Calculated properties

HSE predicts that orthorhombic LiGaSeS in Pna2_1 has a computed smallest direct gap of 3.70 eV, a ρ_calc of 3.56 g/cm³ and a ΔE vs. competing phases of 0 meV atom⁻¹.

GGA-PBEsol predicts that monoclinic Ga2HfO4 in P2/m has an αK_T (PBEsol, 300 K) of 0.92 MPa/K.

r2SCAN+rVV10 predicts that orthorhombic LaSeBr in Pbca has a net magnetization of 0.00 Bohr magnetons per atom.

r²SCAN predicts that SmGaSb2 in C2221 has an enthalpy of formation of -0.37 eV atom⁻¹.

GGA-PBE gives orthorhombic TlCdCl3 (thallium cadmium chloride) in Pnma a net magnetization of 0.00 Bohr magnetons per atom.

r²SCAN gives orthorhombic K4Pt5In3 in Amm2 a net magnetization of 0.00 Bohr magnetons per atom.

r2SCAN+rVV10 gives BaCdSbF in P4/nmm a net magnetization of 0.00 Bohr magnetons per atom.

r²SCAN gives triclinic Cs2Hg3Te2O10 in P-1 a net magnetization of 0.00 Bohr magnetons per atom.

an optimally tuned hybrid with spin-orbit coupling predicts that ilmenite-type silver antimonate has a computed VBM–CBM gap of 3.34 eV. In experiments on it, the band gap is 2.5 eV (ilmenite, ceramic, 300 K, spectroscopic ellipsometry).

r2SCAN+U predicts that cubic Ca2GeO4 (calcium orthogermanate) in Fd-3m has an atomic volume of 12.9 Å³/atom. When Ca2GeO4 (Pnma) is measured, the volume is 14.46 Å³/atom (295 K, diffraction).

HSE gives Ca2YNbO6 in P21/c a computed VBM–CBM gap of 5.04 eV.

GGA-PBE gives hexagonal LiSrAs in P-62m a ρ_calc of 3.87 g/cm³, a ΔE vs. competing phases of 22 meV atom⁻¹ and a cohesive energy (E_coh) of 3.07 eV atom⁻¹.

HSE gives cubic Rb3BeCl5 in Fm-3m a computed smallest direct gap of 5.92 eV.

r2SCAN+U predicts that orthorhombic CrTiO3 in Pnma has an atomic volume of 9.8 Å³/atom.

r²SCAN gives Li2PbO2 in P21/m an enthalpy of formation of -1.66 eV atom⁻¹.

r²SCAN predicts that triclinic CaAuF5 in P-1 has an atomic volume of 17.0 Å³/atom.